| Compound | Symmetry | experiment | Functional | V/N [Å³/atom] |
|---|---|---|---|---|
| SrMgSi | P4/nmm, #129 | - | PBE | 26 |
| GdBiI₆ | P-31c, #163 | - | r²SCAN+rVV10 | 43 |
| MgMn2As2 | P-3m1 | - | r²SCAN+rVV10 | 19 |
| BaMgSn | P4/nmm, #129 | - | PBE | 34 |
| Co2PtAl4 | P4/mmm | - | PBE | 14 |
| HfTa₂W₂C₅ | R-3m, #166 | - | r2SCAN | 11 |
| Ba₅Mo₂Tc₂O₁₅ | P6₃/mmc, #194 | - | r²SCAN+U | 14 |
| CaRh₂ | Fd-3m, #227 | - | PBE | 18 |
| KTlSn₂S₆ | P1, #1 | - | r²SCAN+rVV10 | 28 |
| Na₂OsNbO₆ | C2/m, #12 | - | r2SCAN | 11 |
| Mn₂Os | Pnma, #62 | - | r2SCAN | 14 |
| Li₂FeSiO₄ | P-42m, #111 | Li2FeSiO4 (Pmn21): volume = 10.44 Å³/atom (diffraction) | r²SCAN+U | 10 |